Simulation summary

KGeF₃ (P2₁/m) by SevenNet-l3i5+D3(BJ) (machine-learned potential) → shear modulus (Hill average) 7.68 GPa, Young's modulus (Hill average) 19.91 GPa, Poisson's ratio (Hill average) 0.296, longitudinal speed of sound in a polycrystal 2.936 km/s, transverse speed of sound in a polycrystal 1.580 km/s, elastic Debye temperature 199.6 K
Rh₃Ni(111) surface (Pm3̄m), 8.6-Å-thick slab by DFT (LDA) (remark: doubtful) → work function 5.43 eV
Fe₆CoPt₂Ni(110) surface (P4mm), 3.8-Å-thick slab by DFT-HSE06 (remark: doubtful: it includes the strain energy of another functional's geometry) → surface energy 2.07 J/m2
NiCu(001) surface (C2/m), 4.2-Å-thick slab by PET-OMat-S (machine-learned potential) → surface energy 1.94 J/m2
SrCa₂N₂(112̄0) surface (P3̄m1), 11.8-Å-thick slab by DFT-HSE06 → theoretical band gap 1.38 eV
SrMgSn(001) surface (Pnma), 13.1-Å-thick slab by DFT-HSE06 → theoretical band gap 0.43 eV
CaIr2O6 (P-31m), (10-11) surface, 6.6 Å film by MVS (remark: doubtful) → electron affinity 5.33 eV
niobium ditelluride (P6̄m2) by r²SCAN+D3(BJ) → volume 26.6 Å³/atom [lab value: NbTe2 (C2/m): volume = 26.20 Å³/atom (diffraction)]